Simulation summary

crystal; space group; case; functional; remark; result; experimental value
potassium manganese fluoride; #123; -; LDA; -; calculated band gap Eg 1.1 eV; -
NbMoPt6; #187; -1% [0001] uniaxial strain; r2SCAN; -; V/N 15 Å3/atom; -
VMo3P4; #25; -; PBE; -; N(E) within ~0.2 eV of EF 0.554 states/eV per atom; -
Si3As4; #220; -; PBEsol; doubtful; N(E) within ~0.4 eV of EF 0.289 states/eV per atom; -
TiSiC2; P63mc; -; PBE; -; V/N 12 Å3/atom; -
Ta; Im-3m; -; LDA; -; "N(E) within ~0.2 eV of EF 1.281 states/eV per atom; average Fermi velocity 6.320 10⁵ m/s"; -
W3MoO12; #75; (001) plane strained biaxially by -1%; PBE; doubtful; "c 8.164 Å; minimum first-shell distance around W 1.735 Å"; -
KCaZrTaO6; #216; at p = 2 GPa; PBEsol; -; V/N 13 Å3/atom; -
hafnium silicate; #187; -; PBEsol; -; static dielectric constant κ 4; HfSiO4 (I41/amd): static permittivity = 9.71 (powder, LCR meter at 1 MHz)
zinc oxide; #216; (111) plane strained biaxially by +1.5%; PBEsol; -; "lattice constant a 4.585 Å; crystallographic density Dx 5.612 g/cm^3; average distance from each atom to its closest neighbor 1.982 Å; minimum first-shell distance around Zn 1.982 Å; longest Zn–neighbour distance in the first coordination sphere 1.987 Å; lattice strain Δd/d0 of the (111) planes -1.308 %"; "unstrained ZnO (phase not stated): density = 5606 kg/m³ (hexagonal); unstrained ZnO (zinc blende, F-43m): a = 4.463 Å"
Pb3ZrTi2O9; #8; (001) plane strained biaxially by +1%; PBEsol0; -; calculated direct gap Eg,dir 4.583 eV; -
ZnSO4; F-43m; -; HSE06@PBE; -; calculated band gap Eg 6.2 eV; -
YScN2; #123; -0.8% [110] uniaxial strain; optB86b-vdW; -; V/N 13 Å3/atom; -
SiC7; #215; (001) plane strained biaxially by +1.6%; MEAM (force field); -; "elastic strain energy 4.453 meV atom⁻¹; average in-plane stress (tensile positive) 7.289 GPa"; -
Al3P2As; #156; -; PBEsol; -; conduction-band effective mass 0.32 mₑ; -
Ti3Nb3Al2C4; #164; (0001) plane strained biaxially by +2%, remaining dimensions unchanged; PBEsol; -; "N(E) within ~0.4 eV of EF 0.330 states/eV per atom; elastic strain energy 14.51 meV atom⁻¹; average in-plane stress (tensile positive) 8.866 GPa"; -
OsAl2; I4/mmm; -0.8% biaxial strain in the (001) plane; r2SCAN; -; "elastic strain energy 2.242 meV atom⁻¹; average in-plane stress (tensile positive) -3.297 GPa"; -
zirconium diselenide; #137; -; HSE06@PBE; -; calculated direct gap Eg,dir 1.466 eV; ZrSe2 (P-3m1): smallest direct gap = 1.61 eV
Rb2ClBr; #99; -; AM05; -; directional harmonic mean hole mass ⟨1/mh*⟩⁻¹ 1.512 mₑ; -
CsCoFeF6; #15; -; r2SCAN; -; total magnetic moment per atom 0.0 Bohr magnetons per atom; -
Be2TeS; #115; -; PBE; -; static dielectric constant κ 9; -
ZrVSi2; #47; -; PBEsol; -; "N(E) within ~0.2 eV of EF 0.778 states/eV per atom; average Fermi velocity 3.650 10⁵ m/s"; -
Hf4CN3; Cmmm; -; PBEsol; -; "lattice constant a 6.421 Å; b lattice parameter 9.069 Å; c 3.206 Å; crystallographic density Dx 13.66 g/cm^3; average distance from each atom to its closest neighbor 2.259 Å"; -
CaH2GeO4; #122; at p = 6 GPa; PBEsol; -; calculated band gap Eg 4.4 eV; -
Hg3SeTe2; #156; -; PBE; doubtful; "elastic modulus C13 23.21 GPa; elastic modulus C33 63.01 GPa; elastic modulus C44 11.32 GPa"; -
germanium diselenide; #122; +1.5% [001] uniaxial strain; PET-OMat-S (machine-learned potential); without LO-TO splitting; ω_max(Γ) 279 cm^-1; -
Ba2CaB2O6; #12; (001) plane strained biaxially by -3%, remaining dimensions unchanged; HSEsol; -; calculated direct gap Eg,dir 5.769 eV; -
Ga4PAs3; #7; (010) plane strained biaxially by +3%; PBEsol; -; "lattice constant a 7.067 Å; b lattice parameter 7.814 Å; c 7.066 Å; crystallographic density Dx 4.826 g/cm^3; average distance from each atom to its closest neighbor 2.430 Å; minimum first-shell distance around As 2.452 Å"; -
Cd2SSe; #8; (100) plane strained biaxially by -1%; PBE; -; "directional harmonic mean hole mass ⟨1/mh*⟩⁻¹ 0.245 mₑ; elastic strain energy 1.234 meV atom⁻¹; average in-plane stress (tensile positive) -0.645 GPa"; -
wurtzite aluminum antimonide; -; (11-20) plane strained biaxially by +1%, remaining dimensions unchanged; PBEsol; -; "elastic strain energy 2.246 meV atom⁻¹; average in-plane stress (tensile positive) 1.246 GPa"; -
CaZn2Sb2; #164; at p = 2 GPa; r2SCAN; -; relative volume change -3.672 %; -
zinc-blende AlAs; F-43m; -0.8% biaxial strain in the (110) plane; PBE; -; "directional harmonic mean hole mass ⟨1/mh*⟩⁻¹ 0.230 mₑ; elastic strain energy 1.421 meV atom⁻¹; average in-plane stress (tensile positive) -1.162 GPa"; -